Compound; Space group; Case; expt.; Theory; Remark; Result
InB₃SbAs₃; P1; -; -; GGA-PBEsol; -; incompressibility 94 GPa
C₁₂H₄F₄Cl₂Se₂; P1̄; under uniaxial strain of -0.5% in the [010] direction; -; HSE06+D3; -; "theoretical direct band gap 2.651 eV; strain energy 0.075 meV atom⁻¹; longitudinal stress in uniaxial tension (+) or compression (−) -0.270 GPa"
W₃Ti₂Si₂C₇; R3m; under 3 GPa pressure; -; optB88-vdW; doubtful: the average over energy may be far from the value at the Fermi level itself, and can even change the other way; density of states within about 0.4 eV of the Fermi energy 0.406 states/eV per atom
ordered Mg₀.₅Zn₀.₅Se₀.₂₅Te₀.₇₅; P4̄m2; -; -; MACE-MPA-0 (machine-learned potential); -; average volume per atom 30.5 Å³/atom
Pb₂Zr₃O₈; C2/m; biaxially strained by +0.5% in the (010) plane; -; optPBE-vdW; -; theoretical direct band gap 3.445 eV
LaGa₃; I4/mmm; at the lattice parameters of YGa₃; -; HSE; -; density of states within about 0.4 eV of the Fermi energy 0.473 states/eV per atom
MnPt₃Ni₁₂; P4/mmm; -; -; r2SCAN+rVV10; -; magnetic moment 0.88 μ_B/atom
Sc₄RuIr; I422; under 4 GPa pressure; -; PET-OMat-S (machine-learned potential); -; "Voigt–Reuss–Hill shear modulus 29.05 GPa; VRH-averaged elastic modulus E 80.21 GPa; C11 158.4 GPa; C12 106.8 GPa; C13 68.89 GPa; C33 202.1 GPa"
MgHg₂Zn₃Te₆; Pmm2; under 2 GPa pressure; -; DSH+SOC; -; theoretical band gap 1.56 eV
W₂RuAg; Pmm2; under 4 GPa pressure; -; r²SCAN; -; average volume per atom 15.1 Å³/atom
C₁₀H₂F₄O₂S; P1̄; under 2 GPa pressure; -; rVV10; without LO-TO splitting; maximum zone-center phonon frequency (no LO-TO splitting) 3225 cm⁻¹
La₂Ru₃Pd₄; Fmmm; -; -; r²SCAN; -; average volume per atom 18.3 Å³/atom
C15 YCo₂; -; biaxially strained by -1.6% in the (111) plane; unstrained YCo2 (Fd-3m): volume = 15.65 Å³/atom (diffraction); GGA-PBEsol; -; average volume per atom 14.3 Å³/atom
ordered TiRhMg₀.₅Zn₀.₅; C2/m; -; -; GGA-PBEsol; -; density of states within about 0.2 eV of the Fermi energy 0.723 states/eV per atom
TaPtSe₄; C2/c; -; -; MS-B86bl; doubtful: it includes the strain energy of another functional's geometry; configurational energy relative to the ordered P3̄m1 structure containing 0% unlike pairs 94.03 meV atom⁻¹
PtGeS; Pca2₁; -; -; mBJ; -; hole effective mass (harmonic mean over directions) 0.431 m_0
W6NiGa; Pm-3; +3.6% biaxial strain in the (110) plane; -; PET-MAD-S 1.6 (machine-learned potential); -; "strain energy 46.84 meV atom⁻¹; half-trace of the in-plane stress tensor (compression negative) 13.69 GPa"
Cr₃GaN; Cmcm; -; -; MACE-MPA-0 (machine-learned potential); -; average volume per atom 11.0 Å³/atom
θ-Al₂O₃; C2/m; under uniaxial strain of +1.2% in the [100] direction; unstrained Al2O3 (θ, C2/m): band gap = 7.4 eV; HSE; -; theoretical band gap 6.56 eV
HfMoSi3C5; P3m1; -; -; GGA-PBEsol; doubtful: the average over energy may be far from the value at the Fermi level itself, and can even change the other way; density of states within about 0.2 eV of the Fermi energy 0.373 states/eV per atom
PbSn₂ZnTe₄; P2/m; -; -; N12; -; density of states within about 0.2 eV of the Fermi energy 0.192 states/eV per atom
Zr4Pt4SnGeSi2; Pm; -; -; evGW@r2SCAN; -; theoretical band gap 1.57 eV
ordered PbSn₀.₅Si₁.₅C₃; P1; -; -; HSE; -; average volume per atom 13.8 Å³/atom
MgHF; Ima2; -; -; GGA-PBEsol; -; average volume per atom 10.6 Å³/atom